Sc$_{2}$AlIn$_{3}$N$_{6}$ (scandium aluminum indium nitride) [P1]
functional: DFT-PBEsol
computed minimum direct band gap: 1.796 eV

Sc$_{2}$InAlN$_{4}$ (scandium indium aluminum nitride) [P4/mmm], [001] axis strained uniaxially by -1%
functional: DFT-PBEsol
computed minimum direct band gap: 0.767 eV

MoSSe [P-6m2], +2.25% [1-100]/[0001] shear strain
functional: DFT-HSE06
computed minimum direct band gap: 1.218 eV

LiAuRe$_{2}$O$_{8}$ (lithium gold rhenium oxide) [I-4]
functional: DFT-HSE06
computed minimum direct band gap: 2.425 eV

YAl2N3 [P-3m1], on the lattice of InAl2N3
functional: DFT-r2SCAN
computed minimum direct band gap: 0.612 eV

cubic lanthanum(III) oxide [Ia-3], +0.8% (111) biaxial strain
functional: DFT-r2SCAN
computed minimum direct band gap: 4.034 eV
measured: La2O3 (C-form, Ia-3): optical gap = 5.6 eV (film, onset of strong absorption, UV absorption edge)

beta-magnesium dihydride [Pa-3]
functional: DFT (LDA)
computed minimum direct band gap: 3.045 eV

Pb$_{4}$Zn$_{2}$SeTe$_{5}$ [Pm], -1.6% (010) biaxial strain
functional: DFT-PBE
computed minimum direct band gap: 0.872 eV

MgZnO2 [R-3m], -4.5% biaxial strain in the (0001) plane
functional: vdW-DF-cx
computed minimum direct band gap: 3.211 eV
measured: MgZnO2 (alloy, P63mc): band gap = 4.5 eV (film)

WSSe [P-6m2], fixed ReSSe cell
functional: DFT-r2SCAN
computed minimum direct band gap: 1.369 eV
measured: WSSe (alloy, P63/mmc): optical gap = 1.77 eV (1 layer, micro-photoluminescence peak)

Li8HfO6 [R-3], on the lattice of Li8CeO6
functional: DFT-PBEsol
computed minimum direct band gap: 4.917 eV

6H-rubidium magnesium trifluoride, +2.4% (0001) biaxial strain
functional: PBE0@PBE
computed minimum direct band gap: 9.770 eV

zirconium orthosilicate (ZrSiO$_{4}$) [P2$_{1}$], fixed ZrTiO$_{4}$ cell
functional: DFT (LDA)
computed minimum direct band gap: 2.242 eV

Tl2RbBiI6 [Fm-3m]
functional: PBE0
computed minimum direct band gap: 4.090 eV

YLiH$_{2}$F$_{2}$ [R3m]
functional: HSE06@PBE
computed minimum direct band gap: 5.001 eV

Hf$_{2}$S$_{3}$Te [Ima2]
functional: DFT-HSE06
computed minimum direct band gap: 0.477 eV